First-principles data

With DFT-LDA, we obtain for Al<sub>2</sub>CuMo (No. 123) (biaxially strained by -2.4% in the (100) plane) a density of states within about 0.2 eV of the Fermi level of 0.595 states/eV per atom, a mean Fermi velocity of 3.636 10⁵ m/s, an energy relative to the unstrained cell of 12.00 meV/atom and a mean in-plane stress, positive in tension of -6.357 GPa. With DFT (PBEsol), we obtain for TiPdSi2 (Pmmm) a density of 6.319 g/cm³, a mean distance to the nearest neighbour of 2.645 Å, a lattice constant a of 3.503 Å, a lattice constant b of 3.963 Å, a lattice constant c of 3.984 Å and a mean distance from the Pd site to its 12 nearest neighbours of 2.702 Å. With DFT (PBEsol), we obtain for CoFe2Ni5 (Cmmm) a density of states within about 0.2 eV of the Fermi level of 0.851 states/eV per atom, a spin polarisation near the Fermi level of -63.06 % and a largest spin moment on one atom of 2.708 μB. With HSE06 hybrid DFT, we obtain for Ag<sub>3</sub>PdLa<sub>4</sub> (No. 25) (ε<sub>biax</sub> = +1.5% in the (001) plane, all other strains zero) a density of states within about 0.2 eV of the Fermi level of 0.757 states/eV per atom, an energy relative to the unstrained cell of 4.089 meV/atom and a mean in-plane stress, positive in tension of 1.464 GPa. With TM, we obtain for Sn<sub>2</sub>NbSe<sub>4</sub>Te<sub>2</sub> (No. 156) (remark: doubtful: it includes the strain energy of another functional's geometry) a formation energy of -0.3 eV/atom. Calculations on Ta<sub>2</sub>Se (No. 129) (biaxially strained by -2% in the (001) plane) with r2SCAN+D3(BJ) yield a lattice constant a of 3.297 Å, a lattice constant c of 10.09 Å, a density of 13.35 g/cm³, a mean distance to the nearest neighbour of 2.693 Å, a shortest distance from Se to its first shell of neighbours of 2.639 Å and a longest distance from Se to its first shell of neighbours of 2.886 Å. Experimentally, unstrained Ta2Se (P4/nmm) has a = 3.375, c = 9.832 Å. Calculations on RuH<sub>3</sub> (No. 221) with r2SCAN meta-GGA yield a volume of 6 Å³/atom. Calculations on AgPt<sub>4</sub>Sr<sub>2</sub>As<sub>3</sub> (No. 115) with DFT (PBEsol) yield a formation energy of -0.7 eV/atom. With r2SCAN+D3(BJ), we obtain for C<sub>18</sub>H<sub>8</sub>N<sub>4</sub>Se<sub>2</sub> (No. 12) (P = 1 GPa) a volume of 10 Å³/atom. With r2SCAN meta-GGA, we obtain for SnIn<sub>3</sub>Sc<sub>3</sub>Se<sub>8</sub> (No. 166) (P = 1 GPa) a lattice constant a of 7.838 Å, a lattice constant c of 22.18 Å, a density of 5.191 g/cm³, a mean distance to the nearest neighbour of 2.800 Å, a shortest distance from In to its first shell of neighbours of 3.138 Å and a longest distance from In to its first shell of neighbours of 3.156 Å. With DFT (PBEsol), we obtain for NbCoNiAl (P4/nmm) (remark: doubtful) a largest spin moment on one atom of 0.907 μB. Calculations on Cd<sub>7</sub>S<sub>5</sub>SeTe (No. 160) (P = 1.5 GPa) with DFT (PBEsol) yield a volume of 21 Å³/atom. Calculations on FeSnPb (Ima2) (no spin) with r2SCAN meta-GGA yield a density of states within about 0.4 eV of the Fermi level of 1.217 states/eV per atom and an energy relative to the ferromagnetic start of 951.5 meV per Fe atom. Calculations on MoTiN<sub>2</sub> (No. 194) with PET-OMat-S (machine-learned potential) (remark: without LO-TO splitting) yield a highest zone-center phonon of 562 cm-1. Calculations on HgGe<sub>2</sub>SnSe<sub>4</sub> (No. 65) with PET-OMat-S (machine-learned potential) yield a lowest optical phonon at the zone centre (negative if imaginary) of -118.3 cm⁻¹. Calculations on MoNb<sub>2</sub>S<sub>2</sub>Se<sub>4</sub> (No. 156) (+2.4% uniaxial strain parallel to [11-20]) with HSE06+D3(BJ) yield a calculated band gap of 0.0 eV. With r2SCAN meta-GGA, we obtain for Lu<sub>2</sub>SSe<sub>2</sub> (No. 5) an electron effective mass of 0.39 m_e. With DFT (PBEsol), we obtain for Li<sub>2</sub>SiO<sub>3</sub> (No. 36) a lattice constant a of 9.391 Å, a lattice constant b of 5.382 Å, a lattice constant c of 4.666 Å, a density of 2.534 g/cm³, a mean distance to the nearest neighbour of 1.726 Å and a shortest distance from O to its first shell of neighbours of 1.605 Å. Experiment gives it a = 9.36, b = 5.395, c = 4.675 Å (diffraction, on the paper's own axes) and a density of 2.52 g/cm³ (298 K). Calculations on AlTa<sub>2</sub>Hf<sub>3</sub>C<sub>2</sub> (No. 156) with PET-OMat-S (machine-learned potential) (remark: doubtful: the cell is unstable against strain in DFT) yield a shear modulus (Hill average) of 67.09 GPa, a Young's modulus (Hill average) of 174.7 GPa, an elastic constant C11 of 255.3 GPa, an elastic constant C12 of 101.9 GPa, an elastic constant C13 of 85.92 GPa and an elastic constant C33 of 266.7 GPa. With r2SCAN meta-GGA, we obtain for Ga<sub>4</sub>AgCuPt<sub>2</sub> (No. 6) a formation energy of -0.3 eV/atom. With DFT (PBEsol), we obtain for Sc<sub>6</sub>N (No. 162) a formation energy of -0.5 eV/atom. With r2SCAN meta-GGA, we obtain for Tl2Ni3Se4 (Fmmm) (remark: doubtful: the gap is so narrow that the bands may be inverted) an electron effective mass of 0.43 m_e. With MACE-MPA-0 (machine-learned potential), we obtain for FePd6Au (P4/mmm) a shear modulus (Hill average) of 56.39 GPa, a Young's modulus (Hill average) of 151.0 GPa, an elastic constant C11 of 198.0 GPa, an elastic constant C12 of 140.8 GPa, an elastic constant C13 of 133.4 GPa and an elastic constant C33 of 197.5 GPa. Calculations on V<sub>5</sub>Ba<sub>5</sub>O<sub>14</sub> (No. 164) (ε<sub>biax</sub> = +1.5% in the (0001) plane, all other strains zero) with DFT (PBEsol) yield a magnetic moment of 0.2 μB/atom.